Computed values

[the RPA on the volume (on r2SCAN's orbitals)] Li2SiF6 in P321: RPA equilibrium volume = 9.64 A^3/atom
[the RPA on the volume (on r2SCAN's orbitals)] UIr2 in P63/mmc: RPA equilibrium volume = 17.14 A^3/atom [measured: UIr2 (Fd-3m): volume = 17.64 Å³/atom (diffraction)]
[the RPA on the volume (on r2SCAN's orbitals)] Li14MgF16 in I4/mmm: RPA equilibrium volume = 8.48 A^3/atom
[the RPA on the volume (on r2SCAN's orbitals)] VCoB4 in R-3m: RPA equilibrium volume = 7.76 A^3/atom
[the RPA on the volume (on r2SCAN's orbitals)] K2LiIrH6 in P-3m1: RPA equilibrium volume = 13.59 A^3/atom
[the RPA on the volume (on r2SCAN's orbitals)] ThSi in Cmcm: RPA equilibrium volume = 24.18 A^3/atom [measured: ThSi (Pnma): volume = 24.08 Å³/atom (diffraction)]
[the RPA on the volume (on PBEsol's orbitals)] Na2S4O6·2H2O in C2: RPA equilibrium volume = 13.35 A^3/atom
[the RPA on the volume (on r2SCAN's orbitals)] Cs5BiH2 in Cmmm: RPA equilibrium volume = 41.76 A^3/atom
[the RPA on the volume (on r2SCAN's orbitals)] Li2Pd(OH)6 in P-3: RPA equilibrium volume = 7.38 A^3/atom
[the RPA on the volume (on r2SCAN's orbitals)] Na2FeIrO6 in P21/c: RPA equilibrium volume = 10.96 A^3/atom
[the RPA on the volume (on r2SCAN's orbitals)] BaNiH4 in Cmcm: RPA equilibrium volume = 11.38 A^3/atom
[the RPA on the volume (on r2SCAN's orbitals)] B14Se5 in Cm: RPA equilibrium volume = 12.90 A^3/atom
[the RPA on the volume (on r2SCAN's orbitals)] ScSi in Cmcm: RPA equilibrium volume = 18.88 A^3/atom
[the RPA on the volume (on r2SCAN's orbitals)] PtAlO2 in R-3m: RPA equilibrium volume = 10.46 A^3/atom
[the RPA on the volume (on PBEsol's orbitals)] Na2CoAlO4 in P2/m: RPA equilibrium volume = 9.52 A^3/atom
[the RPA on the volume (on r2SCAN's orbitals)] Cs2TeI4Cl2 in C2/m: RPA equilibrium volume = 40.41 A^3/atom
[the RPA on the volume (on r2SCAN's orbitals)] Ca2CrSiO7·3H2O in R3: RPA equilibrium volume = 10.66 A^3/atom
[the RPA on the volume (on r2SCAN's orbitals)] V2CrH6 in Immm: RPA equilibrium volume = 6.34 A^3/atom
[the RPA on the volume (on PBEsol's orbitals)] Na3VO4·3H2O in R3: RPA equilibrium volume = 9.47 A^3/atom
[the RPA on the volume (on r2SCAN's orbitals)] BaH2 in P63/mmc: RPA equilibrium volume = 16.74 A^3/atom [measured: BaH2 (Pnma): volume = 18.54 Å³/atom (diffraction)]
[the RPA on the volume (on r2SCAN's orbitals)] Li5CuO3 in Cccm: RPA equilibrium volume = 8.86 A^3/atom
[the RPA on the volume (on PBEsol's orbitals)] Na4MgWO6 in C2/c: RPA equilibrium volume = 11.35 A^3/atom
[the RPA on the volume (on r2SCAN's orbitals)] Nb2Cu2Be15 in R-3m: RPA equilibrium volume = 9.20 A^3/atom
[the RPA on the volume (on r2SCAN's orbitals)] andalusite-type Al2GeO5: RPA equilibrium volume = 11.38 A^3/atom
[the RPA on the volume (on r2SCAN's orbitals)] ordered Ta0.6Nb0.4Ir3 in R-3m: RPA equilibrium volume = 14.79 A^3/atom
[the RPA on the volume (on r2SCAN's orbitals)] LiTcO4 in Cmcm: RPA equilibrium volume = 12.93 A^3/atom
[the RPA on the volume (on r2SCAN's orbitals)] CsAgI2 in I4/mcm: RPA equilibrium volume = 38.63 A^3/atom
[the RPA on the volume (on r2SCAN's orbitals)] Ag3GaI6 in C2: RPA equilibrium volume = 36.41 A^3/atom